DFT results

When Mg2La3In intermetallic (space group P4/mmm, no. 123) is calculated with r2SCAN+rVV10, the DOS near EF (about ±0.2 eV) is 1.115 states/eV per atom.
When trirutile WV2O6 is calculated with HSE, the total spin moment per cell is 8 μB and the highest spin magnetic moment among all atomic sites is 1.627 μB. Experiment gives WV2O6 (P42/mnm) an ordered moment of 0.9 μB (for V, neutron powder diffraction).
We ran GGA-PBEsol on Mg3ZrCu4 intermetallic (space group R-3m, no. 166) and found that its DOS near EF (about ±0.2 eV) is 0.435 states/eV per atom, its G_VRH is 38.72 GPa, its VRH-averaged elastic modulus E is 101.4 GPa, its single-crystal elastic constant C11 is 164.1 GPa, its single-crystal elastic constant C12 is 53.67 GPa and its single-crystal elastic constant C13 is 48.33 GPa.
When a (11-20) film of RuAgCu2 intermetallic (~8 Å thick, outermost Ag replaced by Mg) is calculated with HISS, the calculated E_gap is 0.0 eV.
We ran r²SCAN on Sc2NiGa intermetallic (space group P4/mmm, no. 123) and found that its DOS near EF (about ±0.4 eV) is 0.571 states/eV per atom.
When Cd5BeS3Te3 (space group Cm, no. 8) is calculated with r²SCAN, the atomic volume is 28 Å3/atom.
We ran WC on LaB2C6 (space group P6/mmm, no. 191) and found that its DOS near EF (about ±0.4 eV) is 0.209 states/eV per atom.
When SbSeO (space group C2, no. 5) is calculated with MACE-MPA-0+D3(BJ) (machine-learned potential) (remark: doubtful: it relaxed to a cell whose proportions differ from the given one's by over 8%), the atomic volume is 20 Å3/atom.